Calculated properties

Compound & Symmetry & Case & Functional & Remark & Result & measured \\
\hline
KYS₂ (potassium yttrium sulfide) & #164 & - & M11-L & - & strong-absorption edge at α = 10 × 10⁴ cm⁻¹ 3.382 eV; reflectance R at λ = 589 nm 17.08 %; refractive index n (λ = 589 nm) 2.409; extinction coefficient at 589 nm 0.000; refractive index n (λ = 193 nm) 1.808; extinction coefficient at 193 nm 1.572 & - \\
MgCdTe₂ (magnesium cadmium telluride) & #115 & +2.4% biaxial strain in the (001) plane & r2SCANh & - & calculated E_g (direct) 2.354 eV; E_strain 4.503 meV atom⁻¹; average in-plane stress (tensile positive) 0.889 GPa & - \\
RbScO₂ (rubidium scandium oxide) & #194 & -1% uniaxial strain along [1-100] & HSE06 & - & volume per atom 14.5 Å³/atom & unstrained RbScO2 (P63/mmc): volume = 14.63 Å³/atom (diffraction) \\
CaCl₂ (calcium chloride) & #136 & - & B3PW91 & - & calculated E_g (direct) 7.261 eV & CaCl2 (Pnnm): band gap = 10.5 eV (single crystal, XPS and quantum yield) \\
Sc-Hf-Al-Rh compound Sc₃HfAl₂Rh₆ & #71 & - & SevenNet-l3i5 (machine-learned potential) & - & volume per atom 15.9 Å³/atom & - \\
Rb2AgRhF6 & Fm-3m & - & r2SCAN & - & ρ 5.040 g cm⁻³; average distance from each atom to its closest neighbor 2.244 Å; a-axis length 8.677 Å; mean Rb-site bond distance (CN = 12) 3.073 Å & - \\
MgZn₄Te₄S & #82 & - & HSE06 & - & ΔH_f -0.74 eV per atom & - \\
Ti4S5Se3 & Pm & - & r2SCAN+rVV10 & - & volume per atom 20.4 Å³/atom & - \\
KIrSe₂ (potassium iridium selenide) & #160 & - & r2SCAN & - & calculated E_g (direct) 1.339 eV & - \\
NbVPd2 & P4/mmm & - & AM05 & - & ΔH_f -0.27 eV per atom & - \\
Ti4CuGaC2 & P-6m2 & - & PBEsol & without LO-TO splitting & maximum zone-center phonon frequency (no LO-TO splitting) 648 cm-1 & - \\
Al₃InS₆ (aluminum indium sulfide) & #8 & - & HSE06 & - & calculated electronic band gap 3.41 eV & - \\